Computed values

Crystal & Space group & System & Theory & Remark & Result & experiment \\
\hline
Nb4Co3Ni3Ga2 & Pm & - & HSE06 & - & volume 13.0 Å^3/atom & - \\
Ag2BeGeTe4 & Ama2 & using the BeAg2SnTe4 cell parameters & r2SCAN & - & average nearest-neighbor distance ⟨d$_{NN}$⟩ 2.606 Å; average Ge-site bond length (4 nearest neighbors) 2.681 Å & - \\
Mo3PtS7Te & Pm & -2.4% uniaxial strain along [100] & r²SCAN+D3(BJ) & - & E$_{strained}$ − E$_{unstrained}$ 5.688 meV per atom; uniaxial tensile stress (negative in compression) -3.804 GPa & - \\
NbNiMo4 & Cmmm & - & HSE06 & - & elastic Debye temperature θ$_D$ 373.7 K & - \\
orthorhombic CoRuAg$_{14}$ & Cmmm, orthorhombic & - & r2SCAN & - & net spin moment 0.21 μ_B/atom & - \\
tetragonal CuInOTe & P4/nmm, tetragonal & - & MACE-MPA-0 (machine-learned potential) & - & volume 18.6 Å^3/atom & - \\
TaW3Se8 & P-6m2 & +1.6% biaxial strain in the (0001) plane, other dimensions held & LDA & - & near-Fermi-level density of states (DOS, window half-width ≈ 0.4 eV) 0.206 states/eV per atom & - \\
orthorhombic V$_4$Nb$_2$MoWS$_{16}$ & Amm2, orthorhombic & - & r²SCAN+rVV10 & - & heat of formation -1.14 eV atom⁻¹ & - \\
trigonal NdAlSi$_2$ & P$\bar{3}$m1, trigonal & - & HISS & - & net spin moment 0.78 μ_B/atom & - \\
tetragonal HfZnMn & I4mm, tetragonal & - & TM & - & calculated band gap 0.00 eV & - \\
monoclinic Ga$_3$Al$_2$N$_3$P$_2$ & Cm, monoclinic & - & HSE06 & - & calculated E$_g$ (direct) 1.090 eV & - \\
C9H8ClNO3 & P-1 & at 1.5 GPa & optB86b-vdW & - & calculated band gap 2.97 eV & - \\
tetragonal Fe$_2$CoNi$_9$ & P4/mmm, tetragonal & - & LDA & - & calculated band gap 0.00 eV & - \\
monoclinic Hf$_4$Mo & C2/m, monoclinic & - & PET-OMAD-S (machine-learned potential) & - & G$_{VRH}$ 28.73 GPa; Young's modulus (Voigt–Reuss–Hill average) 78.60 GPa; total-energy difference E − E_R$\bar{3}$m 6.84 meV per atom; VRH Poisson's ratio 0.368; polycrystalline longitudinal sound velocity 3.204 km s⁻¹; shear sound speed (polycrystalline) 1.465 km s⁻¹ & - \\
copper aluminate spinel & - & - & TPSS & - & near-Fermi-level density of states (DOS, window half-width ≈ 0.4 eV) 0.448 states/eV per atom; spin polarization near the Fermi level -84.04 %; largest atomic spin magnetic moment 0.652 μB & - \\
tetragonal Sc$_2$VPO$_8$ & I$\bar{4}$m2, tetragonal & under 6 GPa pressure & PBEsol & - & calculated E$_g$ (direct) 2.900 eV & ScV0.5P0.5O4 (alloy, I41/amd) at ambient pressure: band gap = 3.46 eV (295 K, diffuse reflectance) \\
CrNi3 & Pmmm & - & TM & - & calculated band gap 0.00 eV & - \\
Ni2AgS4 & Fd-3m & - & PBEsol+DMFT & - & max. long-lived d moment (PM state) 0.196 μB; max. instantaneous d moment 1.137 μB; quasi-particle mass in units of the bare band mass 1.241 & - \\
orthorhombic Y$_2$ScZn$_6$Al$_6$ & Fmmm, orthorhombic & -1.2% [001] uniaxial strain & r²SCAN+rVV10 & - & near-Fermi-level density of states (DOS, window half-width ≈ 0.4 eV) 0.254 states/eV per atom; E$_{strained}$ − E$_{unstrained}$ 1.306 meV per atom; uniaxial tensile stress (negative in compression) -2.016 GPa & - \\
tetragonal Hf$_2$Pt$_2$GaBi & P$\bar{4}$m2, tetragonal & - & r2SCAN & - & harmonic average of the effective mass of holes over crystal directions 0.310 m_e; G$_{VRH}$ 61.40 GPa; Young's modulus (Voigt–Reuss–Hill average) 161.8 GPa; elastic stiffness c11 237.5 GPa; elastic stiffness c12 89.27 GPa & - \\
orthorhombic VPd$_3$ & Fmmm, orthorhombic & +2% biaxial strain parallel to (001), zero out-of-plane strain & PET-OMat-S (machine-learned potential) & - & E$_{strained}$ − E$_{unstrained}$ 12.30 meV per atom; mean in-plane stress σ$_∥$ (positive = tensile) 6.072 GPa & - \\
Ca2AgAuAs2 & P-6m2 & - & PBEsol & - & calculated band gap 0.00 eV & - \\
monoclinic OsFeP$_2$ & P2$_1$/m, monoclinic & - & PET-OMat-S (machine-learned potential) & without LO-TO splitting & ω$_{max}$(Γ) 432 cm⁻¹ & - \\
monoclinic Hf$_5$Ti$_3$Cr$_6$ & Pm, monoclinic & - & PBEsol & - & heat of formation 0.11 eV atom⁻¹ & - \\